Computed values

phonons at Γ and the response to a field (r2SCAN) gives PbCu2O2 (lead copper oxide) [No. 15] (temperature: 900, bands: hse06, carriers: holes, doping: 19) an AMSET input static dielectric constant ε0 of 16.6 and an effective energy of the polar optical phonons of 22 meV.
As measured, MnO4Sr2 (I4/mmm) has a volume of 12.80 Å³/atom (diffraction). r²SCAN gives K2NiF4-type MnO4Sr2 an average volume per atom of 13 Å^3/atom.